First-principles data

Cu₂WNbTa₂ (Cmmm, orthorhombic) by DFT-PBEsol → minimum optical phonon frequency ω_min at the Γ point (imaginary modes negative) 44.30 cm^-1
In₂Ga₃AsBi₄ (Imm2, orthorhombic), lattice fixed to that of In₂Ga₃AsSb₄ by EV93 → computed energy gap 0.00 eV
MgHg3Te4 (P-43m) by DFT-PBEsol → enthalpy of formation -0.30 eV per atom
Sc₂S₂Se (R3̄m, rhombohedral) by vdW-DF-cx → m_h* (harmonic average over directions) 0.491 m_e
Rh₇Ir (Fm3̄m, cubic) by PET-MAD-S 1.6 (machine-learned potential) → compression modulus 252 GPa
Ge4C (R3m), +3% biaxial strain in the (0001) plane by DFT (LDA) → computed energy gap 0.00 eV
CuMoTiHf (P4mm, tetragonal) by DFT-PBEsol (remark: without LO-TO splitting) → highest phonon wavenumber at q = 0 (without LO–TO splitting) 280 cm^-1
PdRb₂F₂Br₂ (Pmm2, orthorhombic) by DFT (LDA) (remark: doubtful) → one-third of the trace of the high-frequency dielectric tensor 2.942, isotropically averaged refractive index n(λ → ∞) 1.715
LuY₂F₃Br₆ (C2/m, monoclinic) by rVV10 → enthalpy of formation -2.85 eV per atom
Mg2PbS3 (P-3m1), +1% biaxial strain in the (0001) plane by hybrid DFT (HSE06) → computed smallest direct gap 2.490 eV
Zn₄PbSe₃Te₂ (R3m, rhombohedral), lattice fixed to that of CdZn₄Se₃Te₂ by hybrid DFT (HSE06) → computed smallest direct gap 1.531 eV
MoPtGe (P21/m) by BEEF-vdW → computed energy gap 0.00 eV
ordered InAs₀.₂₅P₀.₂₅Sb₀.₅ (I4̄, tetragonal), ε = +2% along [001], all other strain components zero by DFT-PBEsol → E(ε) − E(0) 2.644 meV/atom, applied uniaxial stress (σ > 0 for tension) 1.374 GPa
Mo (Im-3m) by DFT-PBEsol → average volume per atom 15.4 Å³ per atom; vs lab value: volume 15.59 Å³/atom (diffraction)
Hf₂CdCaO₆ (Imm2, orthorhombic) by DFT (r2SCAN) → minimum optical phonon frequency ω_min at the Γ point (imaginary modes negative) 66.25 cm^-1, one-third of the trace of the high-frequency dielectric tensor 4.377, isotropically averaged refractive index n(λ → ∞) 2.092
AgIrMg₄Ge₂ (P6̄m2, hexagonal) by MACE-MPA-0 (machine-learned potential) (remark: without LO-TO splitting) → highest phonon wavenumber at q = 0 (without LO–TO splitting) 319 cm^-1
InCd₂AgS₄ (I4̄2m, tetragonal), biaxial ε_∥ = -1.5%, (001) plane by DFT-PBEsol (remark: doubtful) → one-third of the trace of the high-frequency dielectric tensor 7.483, isotropically averaged refractive index n(λ → ∞) 2.736
cubic BaFeO3 (Pm-3m), at 6 GPa by rSCAN → net magnetization 0.80 μ_B/atom; vs lab value: BaFeO3 (cubic perovskite, Pm-3m) at ambient pressure: saturation moment per atom 0.7 μB (powder, in a saturating field, magnetisation)
Al₃Ag₄ (Immm, orthorhombic) by EAM (force field) (remark: doubtful: it relaxed to a cell whose proportions differ from the given one's by over 8%) → average volume per atom 16.7 Å³ per atom
β-gallium(II) telluride, applied [112̄0]–[11̄00] shear of +3.6% by r²SCAN+D3(BJ) → E(ε) − E(0) 3.728 meV/atom, shear stress component 1.090 GPa
KRbMg2Bi2 (P4mm) by hybrid DFT (HSE06) → computed smallest direct gap 0.969 eV
IrSrCsH₆ (F4̄3m, cubic) by DFT (LDA) (remark: doubtful: it includes the strain energy of another functional's geometry) → enthalpy of formation -0.57 eV per atom
Pd₃W₂Nb (P4/mmm, tetragonal) by DFT-PBEsol → compression modulus 256 GPa
Hf₂PbSrO₆ (Imm2, orthorhombic) by DFT-PBEsol → enthalpy of formation -3.00 eV per atom